* Td-WSe2 in Pmn21: r²SCAN+D3(BJ)-ATM volume 21.5 Å³ per atom [experimental value: WSe2 (P63/mmc): volume = 20.15 Å³/atom (diffraction)]